{"compound": "BaSrGa2F10", "space_group": "Imm2", "method": "r2SCAN", "c-axis length [Å]": 5.888, "mass per unit volume [g cm⁻³]": 4.192}
{"compound": "Ba2Bi2O7", "space_group": "C2/m", "system": "-1.2% biaxial strain parallel to (010)", "method": "r2SCAN", "calculated minimum direct band gap [eV]": 1.720}
{"compound": "magnesium scandium sulfide (MgSc2S4)", "space_group": "R-3m", "experimental value": "MgSc2S4 (Fd-3m): band gap = 3.0 eV (powder, 300 K, optical)", "method": "rev-vdW-DF2", "calculated VBM–CBM gap [eV]": 1.71}
{"compound": "Pd5Cu3", "space_group": "I4mm", "method": "vdW-DF-cx", "D(E) averaged from about 0.2 eV below to about 0.2 eV above EF [states/eV per atom]": 1.007}
{"compound": "A15 V3Ge", "space_group": "Pm-3n", "method": "PBEsol", "min. optical phonon freq. at Γ (imag. as negative) [cm^-1]": 129.6}
{"compound": "Ag2FeGeSe4", "space_group": "Pmn2_1", "method": "SevenNet-0 (machine-learned potential)", "remark": "not the ground state", "B0 [GPa]": 35}
{"compound": "Sb3Te2S2", "space_group": "C2/m", "method": "LDA", "D(E) averaged from about 0.2 eV below to about 0.2 eV above EF [states/eV per atom]": 0.426}
{"compound": "CaZnO2", "space_group": "Pmmn", "method": "PBEsol", "effective mass of electrons [m0]": 0.31}
{"compound": "ZrMnO4", "space_group": "P2_1/c", "system": "under an applied pressure of 6 GPa", "method": "HSE06", "calculated minimum direct band gap [eV]": 2.516, "maximum local spin moment [μB]": 2.909}
{"compound": "Ni2AuSn4", "space_group": "R-3m", "method": "r2SCAN", "mean atomic volume [A^3/atom]": 19.7}
{"compound": "NbCo2", "space_group": "P6_3/mmc", "system": "-1.6% biaxial strain parallel to (0001)", "method": "rVV10", "remark": "doubtful", "net magnetic moment μ [μ_B/atom]": 0.00}
{"compound": "CdFeRh4Al2", "space_group": "P4/mmm", "method": "LDA", "remark": "doubtful: it includes the strain energy of another functional's geometry", "heat of formation [eV per atom]": -0.57}
{"compound": "BaGe2Te3", "space_group": "P-3m1", "system": "using the BaSn2Te3 cell parameters", "method": "HSE06", "remark": "doubtful", "directionally averaged hole effective mass (harmonic mean) [m0]": 0.588}
{"compound": "Fe3Co6Ni2Pd4", "space_group": "Cm", "system": "Cm chemical order, 67% hetero-pairs", "method": "HSEsol", "calculated VBM–CBM gap [eV]": 0.00}
{"compound": "Y3Sc2Al2N7", "space_group": "I4/mmm", "method": "r2SCAN", "directionally averaged hole effective mass (harmonic mean) [m0]": 0.378}
{"compound": "HfTiSe4", "space_group": "C2/c", "method": "rVV10", "relative energy vs. C2/m ordering [meV per atom]": -1.272}
{"compound": "TaPd8", "space_group": "I4/mmm", "method": "LDA", "mean atomic volume [A^3/atom]": 14.4}
{"compound": "C6H12N2PdS4", "space_group": "P-1", "system": "under an applied pressure of 6 GPa", "method": "r²SCAN+D3(BJ)", "remark": "doubtful", "effective mass of electrons [m0]": 2.11}
{"compound": "SnMoS4", "system": "isolated sheet, isotropic in-plane strain of +0.8%", "method": "HSE12s", "electron affinity (EA) [eV]": 5.99}
{"compound": "C22H12S2", "space_group": "P2_1", "method": "r²SCAN+D4", "directionally averaged hole effective mass (harmonic mean) [m0]": 1.763}
{"compound": "neptunium tribromide (NpBr3)", "space_group": "P6_3/m", "system": "+1.6% biaxial strain parallel to (0001)", "method": "PBEsol", "lattice strain Δd/d0 of the (0001) planes [%]": -1.752}
{"compound": "TiCr5In2", "space_group": "P-4m2", "method": "OFR2", "D(E) averaged from about 0.2 eV below to about 0.2 eV above EF [states/eV per atom]": 0.742}
{"compound": "Ru3PtGa4", "space_group": "R-3m", "method": "SevenNet-l3i5 (machine-learned potential)", "heat of formation [eV per atom]": -0.39}
{"compound": "La2Cu2AlInGa4", "space_group": "Pmm2", "system": "+1.5% biaxial strain parallel to (100)", "method": "r2SCAN", "mean atomic volume [A^3/atom]": 20.3}
{"compound": "Bi2AlS4I", "space_group": "C2/m", "method": "r2SCAN", "heat of formation [eV per atom]": -0.70}
{"compound": "Ba2ZrPbO6", "space_group": "C2/m", "method": "r2SCAN", "heat of formation [eV per atom]": -2.81}
{"compound": "Zn2VSe4", "space_group": "I-4", "method": "WC", "calculated VBM–CBM gap [eV]": 0.00}
{"compound": "TiMo2TaS8", "space_group": "P-6m2", "system": "uniaxially strained by +0.8% along [1-100]", "method": "r²SCAN+D3(BJ)", "mean atomic volume [A^3/atom]": 18.6}
{"compound": "Cu2Ni3Sn2", "space_group": "C2/m", "method": "HSE06", "D(E) averaged from about 0.2 eV below to about 0.2 eV above EF [states/eV per atom]": 0.316}
{"compound": "H4Hg2As2BrCl", "space_group": "Pmm2", "method": "HSE06+D3(BJ)", "calculated minimum direct band gap [eV]": 2.968}
{"compound": "SnHgSe2", "space_group": "I-42d", "method": "GW (G0W0 from HSE06)", "calculated minimum direct band gap [eV]": 1.466}
{"compound": "Co2Al3", "space_group": "P-3m1", "system": "-2% biaxial strain parallel to (11-20)", "method": "PBEsol", "D(E) averaged from about 0.2 eV below to about 0.2 eV above EF [states/eV per atom]": 0.760, "strain energy per atom [meV per atom]": 10.75, "mean in-plane stress σ∥ (positive = tensile) [GPa]": -6.682}